First-principles data

| Compound | Space group | Functional | Volume [Å³/atom] | experimental value |
|---|---|---|---|---|
| V2O5 | Pnma | r2SCAN+rVV10 | 12 | V2O5 (Pmmn): volume 12.91 Å³/atom (diffraction) |
| ScGeF7 | Imma | r2SCAN+rVV10 | 14 | - |
| NiCuSi2 | P-42m | r2SCAN | 13 | - |
| RaRhCuH6 | P63/m | r2SCAN | 11 | - |